InVHf2 (P4/mmm) / optB86b-vdW / average DOS within approximately ±0.2 eV of the Fermi level 1.058 states/eV per atom / mean carrier speed at the Fermi energy 2.867 10⁵ m/s
AuCuRuV (Pmmm) / WC / average DOS within approximately ±0.2 eV of the Fermi level 0.583 states/eV per atom / DOS spin polarization near E_F 62.70 % / max. atomic spin moment m_s 1.168 μB
dimanganese arsenide (P4/nmm), +1% [100] uniaxial strain / PBEsol / average DOS within approximately ±0.2 eV of the Fermi level 0.608 states/eV per atom / DOS spin polarization near E_F -28.07 % / max. atomic spin moment m_s 2.885 μB / E_strained − E_unstrained 0.208 meV atom⁻¹ / uniaxial stress (+ tensile, − compressive) 0.562 GPa [experimental value: unstrained Mn2As (P4/nmm): ordered moment = 3.5 μB (for Mn, neutron powder diffraction)]
Al4AgCuIr2 (C222) / PBEsol+SOC / average DOS within approximately ±0.2 eV of the Fermi level 0.086 states/eV per atom
AuB (I4/mmm), with the lattice vectors of PtB / PBEsol / average DOS within approximately ±0.2 eV of the Fermi level 0.420 states/eV per atom / mean carrier speed at the Fermi energy 6.957 10⁵ m/s / intraband plasma frequency ω_p (isotropic average) 6.669 eV / free-carrier plasma energy in the ab plane 7.530 eV / ħω_p,c 4.476 eV / direction-averaged ρλ 8.566 10⁻¹⁶ Ω m²
RbF2 (I4/mmm), +3% [100] uniaxial strain / HSE06 / average DOS within approximately ±0.2 eV of the Fermi level 1.251 states/eV per atom / mean carrier speed at the Fermi energy 1.420 10⁵ m/s
TiMg (P-6m2) / TM / average DOS within approximately ±0.2 eV of the Fermi level 0.758 states/eV per atom
VHf3N4 (P-6m2), with the lattice vectors of Hf3NbN4 / r2SCAN+SOC / average DOS within approximately ±0.2 eV of the Fermi level 0.503 states/eV per atom